## Mn$_{3}$Co [P4/mmm]
DFT-PBEsol results
remark: doubtful; without LO-TO splitting
highest Γ-point phonon frequency: 300 cm^-1

## Nb$_{2}$Co$_{2}$In(101) [P4/mbm], 8.4 Å slab
MACE-MPA-0 (machine-learned potential) results
E$_{surf}$: 2.00 J/m2

## Li2FeBr4 [Cmmm], Bi substituting for Fe, 1 in 4
LAK results
net spin magnetic moment per cell: 11 μ_B
maximum local spin moment: 3.395 μ_B

## LiGaO2 [R3m]
DFT-PBEsol results
calculated electronic band gap: 0.87 eV
observed: LiGaO2 (Pna21): band gap = 5.6 eV (powder, optical band gap)

## Mn$_{4}$NiAuN$_{2}$ [P$\bar{6}$m2]
WC results
near-Fermi-level density of states (DOS, window half-width ≈ 0.4 eV): 0.634 states/eV per atom
spin polarization near E$_{F}$: -31.44 %
maximum local spin moment: 2.747 μ_B

## rubidium nickel tribromide [P6$_{3}$/mmc], neutral nickel vacancy defect, 30 atoms/cell
r²SCAN+rVV10 results
remark: not the ground state
net spin magnetic moment per cell: 8 μ_B
maximum local spin moment: 1.485 μ_B

## Pd$_{3}$Al [P4/mbm], neutral hydrogen in an interstitial position, 32 atoms/cell
DFT (LDA) results
near-Fermi-level density of states (DOS, window half-width ≈ 0.4 eV): 0.503 states/eV per atom

## Sr2IrGa2 [C2/m], (010) surface, 4.3 Å film
DFT-HSE06 results
calculated electronic band gap: 0.00 eV

## Mg8SiGe3O16 [Pm]
SevenNet-0 (machine-learned potential) results
mean atomic volume: 11.2 Å³ per atom

## MgPd2Ga [P4/mmm], Li substituting for Ga, 1 in 8
PET-MAD-S 1.6 (machine-learned potential) results
energy of substitution: 0.06 eV

## ZrGeO4 [I41/amd], (110) surface, 11.9 Å film
r²SCAN+rVV10 results
IP: 8.10 eV

## Hf$_{8}$C$_{3}$N$_{3}$ [P$\bar{1}$], neutral carbon vacancy defect (site 1 of 2), 28 atoms/cell
DFT-r2SCAN results
avg. 1NN radial relaxation around the defect (+ outward, − inward): 0.071 Å
maximum change in position of a host atom: 0.119 Å